Simulation summary

| crystal | symmetry | case | functional | remark | result | experimental value |
|---|---|---|---|---|---|---|
| NaCu4SeS3 | P3m1 | - | DFT-r2SCAN | - | density 4.816 g/cm^3; average distance from each atom to its closest neighbor 2.331 Å; a-axis length 3.837 Å; unit cell dimension c 12.23 Å; average distance between S and its 4 nearest neighbours 2.274 Å; average distance between Se and its 4 nearest neighbours 2.347 Å | - |
| tetragonal MgCd7Te8 | I-42m, tetragonal | In atom occupying a Cd lattice site (In_Cd) (site 3 of 3), 1 of 14 replaced | DFT-r2SCAN | - | theoretical largest spacing between adjacent energy levels near the Fermi level 1.081 eV; theoretical E_LUMO − E_HOMO 0.000 eV | - |
| orthorhombic Y2BiSbO8 | Cmmm, orthorhombic | - | DFT (LDA) | doubtful: it includes the strain energy of another functional's geometry | formation energy -2.4 eV atom⁻¹ | - |
| orthorhombic Rb2VCl3F | Immm, orthorhombic | - | r²SCAN+D3(BJ)-ATM | not the ground state; doubtful | CBM effective mass 0.99 m_e | - |
| hexagonal Sr2NiZn2P3 | P6_3/mmc, hexagonal | Au atom occupying a Zn lattice site (Au_Zn), 1 of 12 replaced | DFT-PBEsol | - | mean density of states in a window of roughly ±0.4 eV centred on EF 0.422 states/eV per atom | - |
| CsCuS | Cmcm | (100) surface, 7.9 Å film | r²SCAN+SOC | - | EA 2.0 eV | - |
| Mn2As | - | (110) slab, ~8 Å thick, outermost Mn replaced by Cu | DFT-HSE06 | - | mean density of states in a window of roughly ±0.2 eV centred on EF 0.210 states/eV per atom; spin polarization near the Fermi level 37.41 %; maximum spin magnetic moment on a single atom 4.080 Bohr magnetons | - |
| Hf2Ga5 | P4/mbm | (100) surface, 9.3 Å film | DFT-PBEsol | - | E_surf 1.6 J/m^2 | - |
| tetragonal Zr4NiZn3(110) | P4/mmm, tetragonal | t_film = 11.5 Å | HISS | - | WF 4.2 eV | - |
| Sr3La3Si4 | C2 | neutral Si vacancy (site 2 of 3), 30-atom cell | DFT-r2SCAN | - | mean outward displacement of first-shell atoms from the defect site -0.443 Å; maximum host-atom displacement 0.443 Å | - |
| tetragonal Na4NpO5 | I4/m, tetragonal | - | PBEsol+SOC | - | theoretical VBM–CBM gap 0.6 eV | - |
| B2 PdAl | - | Ga atom occupying a Pd lattice site (Ga_Pd), x_Ga = 6.25% | DFT-r2SCAN | - | a-axis length 3.057 Å; average bond length at the dopant site (8 nearest neighbors) 2.707 Å; per-atom volume change ΔV/V0 0.524 % | - |
| trigonal Hf6IrSb2 | P31m, trigonal | In atom occupying a Sb lattice site (In_Sb), 1 of 6 replaced | TM | doubtful: it includes the strain energy of another functional's geometry | substitutional energy 1.4 eV | - |
| monoclinic Sc3Bi2Se | C2/m, monoclinic | neutral Bi vacancy defect (Vac_Bi) (site 2 of 3), 36 atoms per supercell | DFT-HSE06 | - | mean density of states in a window of roughly ±0.4 eV centred on EF 0.380 states/eV per atom | - |
| monoclinic MgCd3ZnTe5 | Cm, monoclinic | neutral Te vacancy defect (Vac_Te) (next to 3 Cd and 1 Mg), relative to the pure elements, supercell of 30 atoms | DFT-r2SCAN | doubtful | defect formation energy 3.0 eV | - |
| β-BiNbO4 | - | - | DFT-HSE06 | - | theoretical largest spacing between adjacent energy levels near the Fermi level 3.844 eV; theoretical E_LUMO − E_HOMO 3.844 eV | optical gap 3.36 eV (at an unstated temperature, by diffuse reflectance, on a polycrystal) |
| A15 Nb3Sn | - | vanadium atom occupying a Sn lattice site, 1 of 8 replaced | rev-vdW-DF2 | doubtful: it includes the strain energy of another functional's geometry | substitutional energy 0.0 eV | - |
| WP2 | C2/m | - | DFT-r2SCAN | - | a-axis length 8.480 Å; b-axis length 3.192 Å; unit cell dimension c 7.475 Å; lattice angle β of the conventional cell 119.3 degrees | a = 8.49, b = 3.162, c = 7.456 Å (alpha, monoclinic OsGe2-type, single crystal, single-crystal X-ray diffraction, on the paper's own axes) |
| monoclinic La2AlSi(100) | P2_1/m, monoclinic | t_film = 17.5 Å | DFT-PBEsol | - | mean density of states in a window of roughly ±0.2 eV centred on EF 1.057 states/eV per atom | - |
| tetragonal Pd9AuSn2 | P4/mmm, tetragonal | neutral Sn on the Pd site (Sn_Pd) (site 1 of 4), 24 atoms per supercell | DFT-r2SCAN | - | mean density of states in a window of roughly ±0.4 eV centred on EF 0.485 states/eV per atom | - |
| hexagonal Y3Ni2CuAl3(10-10) | P-62m, hexagonal | t_film = 6.0 Å | DFT-HSE06 | - | WF 2.8 eV | - |
| monoclinic MoReS4 | Cm, monoclinic | atomically thin sheet, 2 layers thick | rVV10 | - | theoretical smallest valence-to-conduction band gap at the same k-point 0.487 eV | - |
| wurtz-kesterite Ag2ZnSiS4 | - | Hg atom occupying a Zn lattice site (Hg_Zn), 1 of 4 replaced | DFT-PBEsol | - | substitutional energy 1.3 eV | - |
| monoclinic NaLaNiWO6 | P2_1/m, monoclinic | Ca atom occupying a Na lattice site (Ca_Na), 1 of 4 replaced | DFT-r2SCAN | - | net magnetic moment of the simulation cell (spin only) 7 Bohr magnetons; maximum spin magnetic moment on a single atom 1.600 Bohr magnetons | - |
| Au2Cu | I4/mmm | (001) surface, 16.5 Å film | r²SCAN+SOC | doubtful: it includes the strain energy of another functional's geometry | E_surf 0.9 J/m^2 | - |
| tetragonal TiPd4 | I4/m, tetragonal | - | vdW-DF-cx | - | mean density of states in a window of roughly ±0.2 eV centred on EF 0.979 states/eV per atom | - |
| trigonal MgAgCl3(10-10) | P-31m, trigonal | t_film = 17.0 Å | DFT-r2SCAN | - | average distance from each atom to its closest neighbor 2.439 Å; film thickness measured between the outermost atomic centers 16.20 Å; separation of the closest pair of atoms 2.316 Å | - |
| ZrPtSe4 | C2/m | neutral Li interstitial, 36-atom cell | HSE06+D3(BJ) | - | theoretical largest spacing between adjacent energy levels near the Fermi level 0.809 eV; theoretical E_LUMO − E_HOMO 0.000 eV | - |
| tetragonal Sr2RhAuN | P4/mmm, tetragonal | C atom occupying a N lattice site (C_N), 1 of 6 replaced | r²SCAN+SOC | - | mean density of states in a window of roughly ±0.4 eV centred on EF 0.369 states/eV per atom | - |
| trigonal Ti5V7(10-10) | P-3m1, trigonal | t_film = 12.9 Å | DFT-r2SCAN | - | average distance from each atom to its closest neighbor 2.487 Å; film thickness measured between the outermost atomic centers 11.22 Å; separation of the closest pair of atoms 1.951 Å | - |
| tetragonal TlS | I4/mcm | (100) surface, 3.8 Å film | DFT-r2SCAN | - | theoretical smallest valence-to-conduction band gap at the same k-point 1.592 eV | bulk TlS (α-NaFeO2 type, R-3m): optical gap 1.0 eV (normal conditions, approximate, optical absorption) |
| 1T-NbS2 | - | - | PBEsol+DMFT | - | largest screened d-shell local moment in the paramagnetic phase 0.165 Bohr magnetons; largest unscreened (instantaneous) d-shell local moment 1.674 Bohr magnetons | - |